DFT results

Q: What does PET-MAD-S 1.6 (machine-learned potential) give for Ti2RuAl5 (Cmmm) (remark: without LO-TO splitting)?
A: The ω_max(Γ) is 366 cm^-1.

Task: estimate the PET-OMAD-S (machine-learned potential) result for MgZn4S5 (R3m).
Answer: K0 71 GPa

Task: estimate the CHGNet 0.3.0+D3(BJ) (machine-learned potential) result for cubic CaSiO3 perovskite (Pm-3m) (+4.5% biaxial strain in the (110) plane, other dimensions held).
Answer: minimum optical phonon frequency ω_min at the Γ point (imaginary modes negative) -72.38 cm^-1

Task: estimate the r2SCAN meta-GGA result for In3AlNAs3 (Cm) (on the lattice of In3AlNP3) (remark: without LO-TO splitting).
Answer: ω_max(Γ) 520 cm^-1

Task: estimate the rVV10 result for BiSeI (P63mc).
Answer: theoretical smallest valence-to-conduction band gap at the same k-point 1.368 eV
As measured, BiSeI (Pnma) has a smallest direct gap of 1.39 eV (film, room-temperature photoluminescence peak).

Q: What does HSE06 hybrid DFT give for Ni4BC (P4/mmm) (lattice parameters set to Ag4BC values) (remark: without LO-TO splitting)?
A: The ω_max(Γ) is 180 cm^-1.

Q: What does HSE06 hybrid DFT give for Zr2TiO (C2/c)?
A: The formation enthalpy is -1.42 eV per atom.

Q: What does HSEsol give for TaNbCo6Al4 (I4/mmm) (under biaxial strain of -1.5% in the (001) plane)?
A: The atomic volume is 11.5 Å3/atom.

Task: estimate the HSE06 hybrid DFT result for YTiO (P4/nmm) (remark: without LO-TO splitting).
Answer: ω_max(Γ) 353 cm^-1

Task: estimate the HISS result for YRh2AlGa (Fmm2).
Answer: mean density of states in a window of roughly ±0.4 eV centred on EF 0.358 states/eV per atom, highest zone-center phonon frequency of the computed cell 368.7 cm^-1 and enthalpy of mixing ΔH_mix from the I4/mmm end members YRh2Ga2 and YRh2Al2 -5.625 meV/atom

Q: What does M06-SX give for RhIr2Al3 (P4/mmm) (lattice parameters set to RhNi2Al3 values)?
A: The mean density of states in a window of roughly ±0.2 eV centred on EF is 0.102 states/eV per atom.

Task: estimate the HSE06 hybrid DFT result for GaAl4N2Sb3 (I-4m2).
Answer: formation enthalpy -0.17 eV per atom